Computed values

[CAM-B3LYP] wolframite-type InNbO4, applied [100]–[010] shear of +1.5%: calculated smallest direct gap = 8.182 eV, energy relative to the unstrained cell = 0.497 meV/atom, shear stress = 0.882 GPa
[PET-OMat-S (machine-learned potential)] Rb2WOCl5 (I4mm, tetragonal), uniaxial strain ∥ [001]: +1.5%: volume = 29.9 Å³ per atom
[r2SCAN+SOC] Mn3Pt intermetallic (Pm-3m, cubic): density of states within about 0.2 eV of the Fermi level = 1.107 states/eV per atom, largest spin moment on one atom = 3.074 μB, largest orbital moment on one atom, in size = 0.058 μB [experimental value: ordered moment 3 μB (for Mn, give or take 0.3, at 77 K, by neutron diffraction, on a powder)]
[r2SCAN+D3(BJ)] SnGe2O6 (P-31m, trigonal): energy of formation = -1.87 eV per atom
[HSE12s] EuLiSF (P4/nmm, tetragonal): shear modulus (Hill average) = 34.39 GPa, Young's modulus (Hill average) = 85.28 GPa, elastic constant C11 = 117.4 GPa, elastic constant C12 = 19.44 GPa, elastic constant C13 = 35.22 GPa, elastic constant C33 = 79.95 GPa
[r2SCAN] ZrMo intermetallic (P4/nmm, tetragonal): volume = 19.0 Å³ per atom
[HISS+SOC] ordered Mg0.25Zn0.75Se (P-43m, cubic): bulk modulus = 63 GPa
[r2SCAN+rVV10] VMnIrNi intermetallic (Pmmm, orthorhombic), uniaxial strain ∥ [100]: -1% (remark: doubtful): net moment = 0.59 μB per atom
[DD-RSH-CAM] CdTe (cadmium telluride) (R3m, rhombohedral): calculated smallest direct gap = 1.817 eV [experimental value: CdTe (F-43m): band gap 1.45 eV (bulk)]
[r2SCAN] LaCN2Cl (P21/m, monoclinic): calculated smallest direct gap = 3.927 eV
[HSE06] ordered Zn2Ta0.5Nb0.5N3 (C2, monoclinic): energy of formation = -0.53 eV per atom
[MACE-MPA-0 (machine-learned potential)] RhNi2Zn3 intermetallic (P4/mmm, tetragonal): elastic constant C44 = 94.73 GPa, Poisson's ratio (Hill average) = 0.332